DFT results

With DFT-LDA, we obtain for Y₃TiN (space group Pm3̄m, cubic) a magnetic moment per atom of 0.27 μB/atom.
With r2SCANh, we obtain for ordered ZnSiP₀.₅SbAs₀.₅ (space group C2, monoclinic) (+1.5% (001) biaxial strain) a calculated smallest valence-to-conduction band gap at the same k-point of 1.064 eV.
Calculations on Mg₄NiPtS₈ (space group C2/m, monoclinic) with HSE06 hybrid DFT yield a calculated band-gap energy of 0.00 eV.
With GGA-PBEsol, we obtain for HfMn₂Cu₃ (space group P4/mmm, tetragonal) a theoretical density of 9.772 g/cm^3, a nearest-neighbor distance averaged over all atoms of 2.561 Å, an a-axis length of 3.026 Å, a c of 8.889 Å and an average distance from the Cu site to its first coordination shell of 2.739 Å.
With r2SCAN meta-GGA, we obtain for Ag₃TeSe₄ (space group Cmmm, orthorhombic) (ε_[001] = -1%, uniaxial) a volume per atom of 22.0 Å^3/atom.
Calculations on Sc5AsBi4 (space group Immm) with PET-OMat-S (machine-learned potential) yield a bulk modulus B0 of 61 GPa.
With GGA-PBEsol, we obtain for NiNb2O6 (space group P42/mnm) a maximum atom-resolved spin moment of 1.527 Bohr magnetons.
Calculations on Sc₄PtNi₂Al (space group R3̄m, rhombohedral) with PBEsol+DMFT yield a largest local d moment surviving at long times in the paramagnet of 0.103 Bohr magnetons, a largest equal-time local magnetic moment of any d shell of 1.020 Bohr magnetons and an effective mass enhancement of 1.151.
Calculations on Hf3ZrO8 (space group Amm2) with PET-MAD-S 1.6 (machine-learned potential) yield a volume per atom of 11.2 Å^3/atom.
With MACE-MPA-0 (machine-learned potential), we obtain for Fe2PtNiN (space group P4/mmm) a G_VRH of 76.86 GPa, an aggregate Young's modulus Y (VRH) of 198.9 GPa, an elastic tensor component C11 of 245.8 GPa, an elastic tensor component C12 of 95.82 GPa, an elastic tensor component C13 of 117.9 GPa and an elastic tensor component C33 of 306.4 GPa.
Calculations on Cu₂ZnPbSe₃Te (space group Cm, monoclinic) with SevenNet-l3i5 (machine-learned potential) yield a bulk modulus B0 of 48 GPa.
Calculations on CoPtSe₄ (space group C2/m, monoclinic) with r2SCAN meta-GGA yield a density of states N(E) averaged over approximately EF ± 0.4 eV of 0.354 states/eV per atom.
Measurements on unstrained TeO2 (alpha-TeO2 (paratellurite), P41212) find a smallest direct gap of 3.79 eV (powder, diffuse reflectance spectroscopy). Calculations on gamma-tellurium dioxide (sheared by +4.5% between the [010] and [100] axes) with DD-r2SCANH yield a calculated smallest valence-to-conduction band gap at the same k-point of 5.408 eV.
With PET-OMat-S (machine-learned potential), we obtain for Pb3Sn2SeTe4 (space group Cm) (remark: without LO-TO splitting) a top zone-centre optical mode of 140 cm⁻¹.
With MACE-MPA-0 (machine-learned potential), we obtain for MgGaF₅ (space group C2/c, monoclinic) (-2.4% (100) biaxial strain) a strain energy of 8.205 meV atom⁻¹ and an average of the two in-plane principal stresses (tension taken as positive) of -4.719 GPa.
With TASK, we obtain for calcium titanium sulfide (CaTiS₃) (space group Pm3̄m, cubic) (remark: doubtful: so small a gap may close between the k-points) a median optical transition energy of 2.452 eV.
Calculations on GaBP₂ (space group P3m1, trigonal) ((112̄0) biaxial strain, ε∥ = +1.6%, ε⊥ = 0) with HSE06 hybrid DFT yield a calculated band-gap energy of 0.93 eV.
Calculations on CaPdSe₂O₆ (space group C2/c, monoclinic) with DD-RSH-CAM yield a calculated band-gap energy of 5.13 eV.
With HSE06 hybrid DFT, we obtain for ScZr₄TiPb₄ (space group P4/m, tetragonal) a formation energy of -0.25 eV per atom.
With rMS-RPBEl, we obtain for MoRuCo₄ (space group F4̄3m, cubic) (remark: doubtful) a volume per atom of 11.9 Å^3/atom.
Calculations on ScAl₃S₄F₄ (space group P3m1, trigonal) (lattice parameters set to Al₃GaS₄F₄ values) with HSE06+D3 yield an electron effective mass of 0.84 m_0.
With vdW-DF-C09, we obtain for MgScRhPt (space group F4̄3m, cubic) a volume per atom of 15.8 Å^3/atom.
With MACE-MPA-0 (machine-learned potential), we obtain for ordered HfSn₀.₅Si₀.₅O₄ (space group Cmm2, orthorhombic) a volume per atom of 11.4 Å^3/atom.
Calculations on cubic Mn₃Ga (space group Fm3̄m, cubic) (+2% (111) biaxial strain) with PBEsol+DMFT yield a largest local d moment surviving at long times in the paramagnet of 2.403 Bohr magnetons and a largest equal-time local magnetic moment of any d shell of 2.892 Bohr magnetons.
Calculations on NaAc₂FeSe₆ (space group Fm3̄m, cubic) with r2SCAN meta-GGA yield a calculated band-gap energy of 0.00 eV.
With HSE06 hybrid DFT, we obtain for ordered Mg₀.₄Hg₀.₄Zn₀.₂Te (space group R3m, rhombohedral) (ordered, space group R3m, 0% unlike pairs) (remark: doubtful: it includes the strain energy of another functional's geometry) a total energy minus that of the R3m configuration in which 25% of pairs are unlike of 1.977 meV atom⁻¹.
Calculations on Mn₄FeGa (space group C2/m, monoclinic) with GGA-PBEsol (remark: doubtful) yield an a-axis length of 7.958 Å, a b-axis length of 3.583 Å, a c of 5.041 Å, a theoretical density of 8.441 g/cm^3, a nearest-neighbor distance averaged over all atoms of 2.447 Å and an angle β between the conventional lattice vectors a and c of 109.0 degrees.
Calculations on C2H4N2S2 (space group P21/c) (at 4 GPa) with r2SCAN+D3(BJ) (remark: doubtful) yield an electron effective mass of 1.89 m_0.
With r2SCAN meta-GGA, we obtain for Ta₃AgAu (space group Fmm2, orthorhombic) (ordered variant in Fmm2) a theoretical density of 16.06 g/cm^3, a nearest-neighbor distance averaged over all atoms of 2.813 Å, an a-axis length of 4.761 Å, a b-axis length of 14.30 Å and a c of 15.45 Å.
With GGA-PBEsol, we obtain for Ti₄AlC₂Te (space group P6̄m2, hexagonal) a volume per atom of 14.2 Å^3/atom.
With PET-OMat-S (machine-learned potential), we obtain for U₂Ir₂Ga (space group P4/mbm, tetragonal) a formation energy of -0.52 eV per atom.
Calculations on TaMoCo₂ (space group P2₁/m, monoclinic) with MACE-MPA-0 (machine-learned potential) yield a G_VRH of 72.55 GPa, an aggregate Young's modulus Y (VRH) of 197.7 GPa, a Poisson's ratio from the Hill-averaged bulk and shear moduli of 0.362, a longitudinal sound speed in the polycrystalline material of 5.250 km s⁻¹, a vt (polycrystal) of 2.439 km s⁻¹ and a Debye temperature ΘD from the average sound velocity of 344.0 K.